Computed values

crystal; symmetry; case; experiment; theory; remark; computed energy band gap [eV]
ScIrCoSn; No. 216; (110) face, 6.7 Å film; -; PBEsol+DMFT; -; 0.00
cesium hexafluoroaurate (CsAuF6); No. 166; (11-20) face, 8.1 Å film; -; DFT (PBEsol); -; 2.43
HfZr3Ni4Ge4; No. 6; -; -; DFT (PBEsol); -; 0.00
CsCrSe2; R-3m; (11-20) surface, 9.6 Å film; -; hybrid DFT (HSE06); -; 1.05
PrSF; No. 129; -; optical gap = 2.6 eV (tetragonal, PbFCl type, diffuse reflectance); hybrid DFT (HSE06); -; 2.03
LaNi2In; P63/mmc; (10-10) surface, 11.5 Å film; -; DFT (PBEsol); -; 0.00
Cu2SeTe; I-42d; -; -; hybrid DFT (HSE06); -; 0.00
NiBi4; No. 125; (100) face, 9.7 Å film; -; HISS+SOC; -; 0.00
Ag2SnGeSi2P6; P1; -; -; hybrid DFT (HSE06); doubtful; 0.35
Mn2ZrGe2; No. 139; (100) face, 3.8 Å film; -; PBEsol+DMFT; -; 0.00
Sr2SiO4; P21/m; -; -; DFT (r2SCAN); -; 5.26
RhGe4; No. 152; (10-10) face, 8.9 Å film; bulk RhGe4 (hexagonal, P3121): band gap = 0 eV (a metal, no gap); WC; -; 0.00
SrTe2; I4/mcm; -; -; PBEsol+D3; -; 0.19
ordered InTe0.75S0.25; No. 42; -; -; hybrid DFT (HSE06); -; 0.37
kesterite-type CZGSe; -; -; band gap = 1.38 eV (powder, diffuse reflectance); DFT (r2SCAN); -; 0.31
AgCrTe2; R-3m; (11-20) surface, 3.9 Å film; -; r2SCAN+rVV10; -; 0.00
CoGa2Al6; P-62m; -; -; hybrid DFT (HSE06); -; 0.00
Zr6ZnSb2; No. 189; (10-10) face, 19.8 Å film; -; hybrid DFT (HSE06); -; 0.00
Ba4As2O; No. 107; (100) face, 10.1 Å film; -; N12-SX; -; 0.84
Cu8Al; -; (100) film, about 8 Å thick ({110} on the underlying cubic axes), with Co for the outermost Cu; -; DFT (r2SCAN); -; 0.00
Ti5Ga3; I4/mcm; (101) surface, 8.9 Å film; -; hybrid DFT (HSE06); -; 0.00
Mg4SnSb; No. 123; -; -; DFT (PBEsol); -; 0.00
CoPtCu2; No. 139; -; -; PBEsol+DMFT; -; 0.00
Ir4AlIn2Sn3; P2/m; -; -; hybrid DFT (HSE06); -; 0.00
BiSO; No. 139; -; -; hybrid DFT (HSE06); -; 1.10
Pd2NiGe4; C2/m; -; -; DFT (r2SCAN); -; 0.00
ZnInGa; No. 12; (001) face, 17.9 Å film; -; hybrid DFT (HSE06); -; 0.00
ZrCl2I2; No. 15; -; -; r2SCAN0; -; 4.21
Au4Cu2Zn3; -; (001) slab, about 12 Å thick (on the ordered crystal's own axes), with Ag for the outermost Au; -; HISS; -; 0.00
Mg6AuZn; No. 139; -; -; mBEEF; -; 0.00
Sc5CN4; No. 87; (001) face, 4.5 Å film; -; rev-vdW-DF2; -; 0.00
AgGa4Al3; No. 12; -; -; HSE12s; -; 0.00